We ran r2SCAN on Hf3Ta3Si4 (Amm2) and found that its formation energy is -0.79 eV per atom.
When FeCo3B4 (Pmm2) is calculated with LDA, the formation energy is -0.49 eV per atom.
When Ba3WN3 (Cmcm) is calculated with MACE-MPA-0 (machine-learned potential), the formation energy is -0.67 eV per atom.
When Pb2MoWO8 (I-4) is calculated with RPA@r2SCAN, the formation energy is -1.92 eV per atom.
When CrMoSi3C5 (R3m) is calculated with SCAN+rVV10 (remark: doubtful: it includes the strain energy of another functional's geometry), the formation energy is 0.11 eV per atom.
We ran AM05 on Rh2Ni7 (Fmmm) (remark: doubtful: it includes the strain energy of another functional's geometry) and found that its formation energy is 0.04 eV per atom.
We ran optB88-vdW on BaCdZnBi2 (Cmc2_1) (remark: doubtful: it includes the strain energy of another functional's geometry) and found that its formation energy is -0.38 eV per atom.
When Pt2Cu7 (P-31m) is calculated with HSE06, the formation energy is -0.11 eV per atom.
When MnPt2Cd (P4/mmm) is calculated with r2SCAN, the formation energy is -0.57 eV per atom.
When BeZnSnGeP4 (Ama2) is calculated with r2SCAN, the formation energy is -0.24 eV per atom.
When Rb2BaZn2S4 (P1) is calculated with r2SCAN, the formation energy is -1.40 eV per atom.
We ran PET-OMAD-S (machine-learned potential) on HfScCu2Si2 (P2_1/m) and found that its formation energy is -0.69 eV per atom.
When Ca2PtNi3 (R-3m) is calculated with r2SCAN, the formation energy is -0.41 eV per atom.
We ran SevenNet-l3i5 (machine-learned potential) on Zr2Hf2C3N (R-3m) and found that its formation energy is -1.18 eV per atom.
We ran PBEsol on Cu4Al3 (Immm) and found that its formation energy is -0.18 eV per atom.
When IrCuHgGa (I-4m2) is calculated with HSE06 (remark: doubtful: it includes the strain energy of another functional's geometry), the formation energy is 0.03 eV per atom.
We ran HSE06 on Cd2Hg2SeTe3 (Fmm2) and found that its formation energy is -0.45 eV per atom.
When ScIrAl (P-62m) is calculated with LDA, the formation energy is -0.95 eV per atom.
Measurements on NiTiO3 (R-3) find a formation enthalpy of -1202 kJ/mol (298 K, Kubaschewski's thermochemical tables). When nickel titanium trioxide (R32) (R32 site ordering, fraction of unlike pairs = 12%) is calculated with PBEsol, the formation energy is -2.09 eV per atom.
We ran RPA@r2SCAN on WRu4NiAl2 (R-3m) and found that its formation energy is -0.32 eV per atom.
When TaGe (F-43m) is calculated with LAK, the formation energy is 1.01 eV per atom.
We ran PBEsol on Hf3Sc3Ru4Ir2 (P4/mmm) and found that its formation energy is -0.81 eV per atom.
We ran WC on Ca5Au4Tl (P4/mmm) (remark: doubtful: it includes the strain energy of another functional's geometry) and found that its formation energy is -0.67 eV per atom.
We ran HSE06 on Cu2In3Sn (Cmmm) and found that its formation energy is 0.16 eV per atom.
We ran RPA@r2SCAN on SrTlO3 (Pm-3m) and found that its formation energy is -1.33 eV per atom.
We ran MACE-MPA-0 (machine-learned potential) on CuAlSTe (Ama2) and found that its formation energy is -0.50 eV per atom.
When BaIn2O4 (I4/mmm) is calculated with PBEsol+D3(BJ), the formation energy is -1.99 eV per atom.
We ran LAK on La2Al2Ge (Cmcm) (remark: doubtful: it includes the strain energy of another functional's geometry) and found that its formation energy is -0.70 eV per atom.
We ran r2SCAN on Sc4CoPd2Zn (R-3m) and found that its formation energy is -0.61 eV per atom.
When IrTl2BiO8 (Cmmm) is calculated with SevenNet-l3i5 (machine-learned potential), the formation energy is -0.69 eV per atom.
When ScAuAg (I4mm) is calculated with PBEsol, the formation energy is -0.63 eV per atom.
When ordered TaAs0.5P0.5 (Imm2) (Imm2 site ordering, fraction of unlike pairs = 17%) is calculated with MS-B86bl (remark: doubtful: it includes the strain energy of another functional's geometry), the formation energy is -0.72 eV per atom.